DFT results

In experiments on Xe (P63/mmc), a = 4.34 Å (film, 26 K). In experiments on Xe (fcc, Fm-3m) at ambient pressure, the density is 3.781 g/cm³ (0 K). Within HSE06+D3, hexagonal xenon in P63/mmc, No. 194 (at 3 gigapascals) is found to have a lattice constant a of 4.006 Å, a lattice constant c of 6.542 Å, a density of 4.796 g/cm³, a mean distance to the nearest neighbour of 4.006 Å, a shortest distance from Xe to its first shell of neighbours of 4.006 Å and a longest distance from Xe to its first shell of neighbours of 4.006 Å. tetragonal AlNi7 in I4/mmm, No. 139 was studied in DFT (r2SCAN), where its lattice constant a equals 3.501 Å, its lattice constant c equals 14.04 Å, its density equals 8.452 g/cm³, its mean distance to the nearest neighbour equals 2.450 Å, its shortest distance from Ni to its first shell of neighbours equals 2.441 Å and its longest distance from Ni to its first shell of neighbours equals 2.502 Å. Within DFT (r2SCAN), rhombohedral Ag6N2O6SeS in R3, No. 146 is found to have a lattice constant a of 8.357 Å, a lattice constant c of 11.53 Å, a density of 6.301 g/cm³ and a mean distance to the nearest neighbour of 1.805 Å. rhombohedral ordered Ga0.5Al0.5Sb in R3m, No. 160 was studied in DFT (r2SCAN), where its lattice constant a equals 4.357 Å, its lattice constant c equals 21.33 Å, its density equals 4.834 g/cm³, its mean distance to the nearest neighbour equals 2.664 Å, its shortest distance from Ga to its first shell of neighbours equals 2.660 Å and its longest distance from Ga to its first shell of neighbours equals 2.666 Å. When NaRbS (P4/nmm) is measured, a = 4.696, c = 7.559 Å (PbFCl type). tetragonal NaRbS in P4/nmm, No. 129 was studied in DFT (r2SCAN), where its lattice constant a equals 4.697 Å, its lattice constant c equals 7.560 Å, its density equals 2.798 g/cm³, its mean distance to the nearest neighbour equals 2.996 Å and its mean distance from Rb to its 9 nearest neighbours equals 3.502 Å. Within hybrid DFT (HSE06), orthorhombic Pt2CdZnMg2O8 in Imm2, No. 44 is found to have a lattice constant a of 6.027 Å, a lattice constant b of 6.189 Å, a lattice constant c of 8.677 Å, a density of 7.640 g/cm³ and a mean distance to the nearest neighbour of 2.003 Å. Measurements on BP (F-43m) find a density of 2.9 g/cm³. wurtzite BP in P63mc was studied in DFT (r2SCAN), where its lattice constant a equals 3.191 Å, its lattice constant c equals 5.295 Å, its density equals 2.972 g/cm³, its mean distance to the nearest neighbour equals 1.959 Å and its mean distance from B to its 4 nearest neighbours equals 1.965 Å. trigonal Ga3NPAs in P3m1, No. 156 (at 15 gigapascals) was studied in DFT (PBEsol), where its lattice constant a equals 3.515 Å, its lattice constant c equals 8.838 Å, its density equals 5.779 g/cm³, its mean distance to the nearest neighbour equals 2.102 Å, its shortest distance from P to its first shell of neighbours equals 2.218 Å and its longest distance from P to its first shell of neighbours equals 2.224 Å.